First-principles data

With DFT (PBEsol), we obtain for BaBiSe3 (C2/m) an average electron effective mass of 0.17 m0.
With DFT (PBEsol), we obtain for Ir4CuAl3 (P4/mmm) a room-temperature resistivity of 8.3 μΩ-cm.
Calculations on PbSiTe3 (P-31m, No. 162) with HSE06 hybrid DFT yield a near-Fermi-level density of states (DOS, window half-width ≈ 0.4 eV) of 0.410 states/eV per atom.
Calculations on LiHClBr (Cm, No. 8) with r2SCAN meta-GGA yield a lattice parameter a of 7.132 Å, a lattice constant b of 4.150 Å, a lattice constant c of 7.088 Å, a density ρ of 2.255 g/cm3, a mean nearest-neighbor separation of 1.845 Å and an average distance from Cl to the nearest atom of 1.318 Å.
Calculations on TiNbP2 (R3m, No. 160) with optPBE-vdW yield a volume per atom of 16.1 Å3/atom.
With DFT (PBEsol), we obtain for Ba2PdH4 (I4/mmm, No. 139) a lowest zone-centre optic mode frequency (negative when imaginary) of 69.64 cm⁻¹.
Calculations on Sr2Se3 (I41md, No. 109) (at 4 GPa) with HSE06 hybrid DFT yield a lattice parameter a of 5.748 Å, a lattice constant c of 15.72 Å, a density ρ of 5.271 g/cm3, a mean nearest-neighbor separation of 2.743 Å, a shortest center-to-vertex distance in the Se coordination polyhedron of 2.379 Å and a maximum first-shell Se–neighbour separation r_max of 3.136 Å.
Calculations on KAuSe (Pnma) with r2SCAN meta-GGA yield a directional harmonic mean hole mass ⟨1/mh*⟩⁻¹ of 1.870 m0 and an ω_max(Γ) of the simulation cell of 234.6 cm⁻¹.
Calculations on Ag3ZnAl6 (P-3m1, No. 164) with DFT (PBEsol) (remark: without LO-TO splitting) yield a highest Γ-point phonon frequency of 351 cm⁻¹.
With DSH, we obtain for Rb2H2S (I4/mmm, No. 139) a calculated E_gap of 5.36 eV.
Calculations on Co2WSi2 (Fmmm) with r2SCAN meta-GGA yield a near-Fermi-level density of states (DOS, window half-width ≈ 0.4 eV) of 0.648 states/eV per atom.
With r2SCAN meta-GGA, we obtain for cubic niobium nitride a lattice parameter a of 4.411 Å, a density ρ of 8.275 g/cm3, a mean nearest-neighbor separation of 2.205 Å and an average distance from Nb to its 6 nearest neighbors of 2.205 Å. In experiments on NbN (Fm-3m), a = 4.392 Å (fcc, stoichiometric) and the density is 8.43 g/cm³ (B1 (NaCl)).
With MACE-MPA-0 (machine-learned potential), we obtain for VPtO4 (I41md) (remark: not the ground state; without LO-TO splitting) a highest Γ-point phonon frequency of 648 cm⁻¹.
Calculations on Zn2AsBr (I-42d, No. 122) with r2SCAN+D3(BJ) yield a directional harmonic mean hole mass ⟨1/mh*⟩⁻¹ of 0.705 m0.
With r2SCAN meta-GGA, we obtain for Sr2SeF2 (I4/mmm, No. 139) (lattice fixed to that of Ba2SeF2) a mean nearest-neighbor separation of 2.764 Å and a mean bond length between the Sr site and its 4 nearest neighbours of 2.561 Å.
With r2SCAN meta-GGA, we obtain for CaMgScIn (F-43m, No. 216) (remark: without LO-TO splitting) a highest Γ-point phonon frequency of 231 cm⁻¹.
Calculations on CsK3H4O4 (P1, No. 1) with r2SCAN+D3(BJ) yield an average electronic part of the relative permittivity of 2.475 and a direction-averaged n(0) of 1.573.
With MACE-MPA-0+D3(BJ) (machine-learned potential), we obtain for Sr3Sc2Cu2O5Te2 (I4/mmm, No. 139) a volume per atom of 17.0 Å3/atom.
With DFT (PBEsol), we obtain for Cu2Ga3 (P-3m1) (+1.5% uniaxial strain along [0001]) (remark: without LO-TO splitting) a highest Γ-point phonon frequency of 214 cm⁻¹.
With HSE06 hybrid DFT, we obtain for LuInOSe2 (P4/nmm, No. 129) an average electron effective mass of 0.18 m0.
With DFT-LDA, we obtain for Ba2Mg2Al5Ga (C222, No. 21) a near-Fermi-level density of states (DOS, window half-width ≈ 0.4 eV) of 0.364 states/eV per atom and a mixing energy relative to BaMgGa3 and BaMgAl3 in the I-4m2 structure of 14.38 meV atom⁻¹.
Calculations on CdGaAlSSe3 (P1, No. 1) (+2% biaxial strain in (001), no Poisson relaxation) with DFT (PBEsol) yield a strain energy per atom of 4.551 meV atom⁻¹ and an avg. in-plane stress (+ = tension) of 1.427 GPa.
With DFT (PBEsol), we obtain for Pb2CdSnS4 (R-3m, No. 166) (remark: doubtful: the gap is so narrow that the bands may be inverted) an average electron effective mass of 0.15 m0.
Calculations on TiRuNiAl (P4mm) (on the lattice of TiRuRhAl) with DFT-LDA yield a near-Fermi-level density of states (DOS, window half-width ≈ 0.2 eV) of 0.563 states/eV per atom and an average vF of 2.984 10⁵ m/s.
Calculations on silver aluminum sulfide (P63/mmc, No. 194) with evGW@r2SCAN yield a calculated E_gap of 3.05 eV. In the lab, AgAlS2 (I-42d) shows a band gap of 3.13 eV (single crystal, room-temperature gap).
Calculations on PdSb2 (Pnnm) (-2.4% uniaxial strain along [010]) with DFT (PBEsol) yield a volume per atom of 23.2 Å3/atom. Measurements on unstrained PdSb2 (Pa-3) find a volume of 22.45 Å³/atom (diffraction).
Calculations on K2CaZrS4 (P2/m, No. 10) with DFT (PBEsol) (remark: without LO-TO splitting) yield a highest Γ-point phonon frequency of 305 cm⁻¹.
Calculations on ZnAl2TiO6 (R3) with DFT (PBEsol) yield a static εr of 17.0.
With r2SCAN+D3(BJ), we obtain for TiPt2S2Se4 (P3m1, No. 156) (at 4 GPa) a volume change of -9.004 %.
Calculations on ZrV2N (P4/nmm, No. 129) with DFT (PBEsol) yield a bulk modulus B0 of 220 GPa.
Calculations on Al3PAsSb (P3m1, No. 156) with DFT (PBEsol) yield a Debye temperature derived from elastic moduli of 367.6 K.
Calculations on CaGeO3 (R-3) with MACE-MPA-0+D3(BJ) (machine-learned potential) yield a volume per atom of 11.8 Å3/atom. When CaGeO3 (Pnma) is measured, the volume is 10.32 Å³/atom (diffraction).